CuNi₂Ta (I4/mmm) by r²SCAN => D(E) averaged from about 0.2 eV below to about 0.2 eV above EF 0.783 states/eV per atom, average electron speed at the Fermi level 1.729 10⁵ m/s, intraband plasma frequency ωp (isotropic average) 2.563 eV, bare in-plane plasma frequency ωp,ab 2.720 eV, Drude plasma frequency for light polarized along c 2.218 eV, ⟨ρλ⟩ (orientational average) 22.59 10⁻¹⁶ Ω m²
orthorhombic PtSi (Pnma) by DFT-LDA => D(E) averaged from about 0.2 eV below to about 0.2 eV above EF 0.222 states/eV per atom
Sn2In2STe4 (P-3m1) by r²SCAN+rVV10 => D(E) averaged from about 0.2 eV below to about 0.2 eV above EF 0.086 states/eV per atom
Al₄InN₂P₃ (R3m) by HSE => D(E) averaged from about 0.2 eV below to about 0.2 eV above EF 0.036 states/eV per atom
ordered Sn₀.₄Si₀.₂Ge₀.₄ (R3m), pressure: 4 GPa by r²SCAN => D(E) averaged from about 0.2 eV below to about 0.2 eV above EF 0.097 states/eV per atom
CaPt₂TiZr (I4̄m2) by r²SCAN+SOC => D(E) averaged from about 0.2 eV below to about 0.2 eV above EF 0.525 states/eV per atom
Ga₃PSb₂ (P3m1), pressure: 1 GPa by r²SCAN => D(E) averaged from about 0.2 eV below to about 0.2 eV above EF 0.028 states/eV per atom
BBiSi₂ (I4̄2d) by HSE => D(E) averaged from about 0.2 eV below to about 0.2 eV above EF 0.062 states/eV per atom
AgY2ScC (P4/mmm) by HSE => D(E) averaged from about 0.2 eV below to about 0.2 eV above EF 0.855 states/eV per atom
Co₂FeSi (Fm3̄m), -2.4% strain applied along the [001] axis by OFR2 => D(E) averaged from about 0.2 eV below to about 0.2 eV above EF 0.750 states/eV per atom, average electron speed at the Fermi level 2.966 10⁵ m/s, spin polarization P close to the Fermi level -55.91 %, largest local magnetic moment (spin contribution) 2.854 Bohr magnetons, energy difference ΔE with respect to the unstrained lattice 3.811 meV per atom, axial stress under uniaxial loading (tensile positive) -4.460 GPa; vs experiment: unstrained Co2FeSi (L2_1 full Heusler, Fm-3m): ordered moment = 2.6 μB (for Fe, 300 K, XMCD at L2)
Ti2RuRh (Fm-3m) by M06-SX => D(E) averaged from about 0.2 eV below to about 0.2 eV above EF 0.440 states/eV per atom, average electron speed at the Fermi level 5.409 10⁵ m/s
CuNiTe (F4̄3m), under biaxial strain of -2% in the (001) plane by r²SCAN => D(E) averaged from about 0.2 eV below to about 0.2 eV above EF 0.503 states/eV per atom, average electron speed at the Fermi level 5.999 10⁵ m/s, energy difference ΔE with respect to the unstrained lattice 3.939 meV per atom, average in-plane stress (tensile positive) -1.558 GPa
AsGa₂In₃Sb₄ (R3m) by SG4 => D(E) averaged from about 0.2 eV below to about 0.2 eV above EF 0.041 states/eV per atom
C₂Eu (I4/mmm) by PBEsol+U => D(E) averaged from about 0.2 eV below to about 0.2 eV above EF 0.615 states/eV per atom, average electron speed at the Fermi level 1.853 10⁵ m/s, spin polarization P close to the Fermi level 84.15 %, largest local magnetic moment (spin contribution) 6.532 Bohr magnetons
RuGe2 (C2/m), -0.5% uniaxial strain along [100] by DFT-LDA => D(E) averaged from about 0.2 eV below to about 0.2 eV above EF 0.256 states/eV per atom, energy difference ΔE with respect to the unstrained lattice 0.481 meV per atom, axial stress under uniaxial loading (tensile positive) -1.540 GPa
Sc4In2C (I4/mmm), on the lattice of Sc4In2O by HSE => D(E) averaged from about 0.2 eV below to about 0.2 eV above EF 0.818 states/eV per atom
Hf₂Si (P6₃/mmc) by DFT-LDA => D(E) averaged from about 0.2 eV below to about 0.2 eV above EF 0.432 states/eV per atom
Al₃Ge₂PdY₃ (P6̄2m) by r²SCAN => D(E) averaged from about 0.2 eV below to about 0.2 eV above EF 0.415 states/eV per atom
Al₃Si₂Sr₃Zn (P6̄2m) by DFT-LDA (remark: doubtful) => D(E) averaged from about 0.2 eV below to about 0.2 eV above EF 0.418 states/eV per atom
CaAg2La (Fm-3m) by HISS => D(E) averaged from about 0.2 eV below to about 0.2 eV above EF 0.740 states/eV per atom, average electron speed at the Fermi level 5.206 10⁵ m/s
HfPt₅ (Cmmm) by AM05 => D(E) averaged from about 0.2 eV below to about 0.2 eV above EF 0.720 states/eV per atom
AgYZn₄ (P6/mmm) by MS2 => D(E) averaged from about 0.2 eV below to about 0.2 eV above EF 0.472 states/eV per atom
C₂Fe₂La (I4/mmm) by MS1 => D(E) averaged from about 0.2 eV below to about 0.2 eV above EF 0.676 states/eV per atom
AgNbRu₃Ti (Amm2) by r²SCAN => D(E) averaged from about 0.2 eV below to about 0.2 eV above EF 0.581 states/eV per atom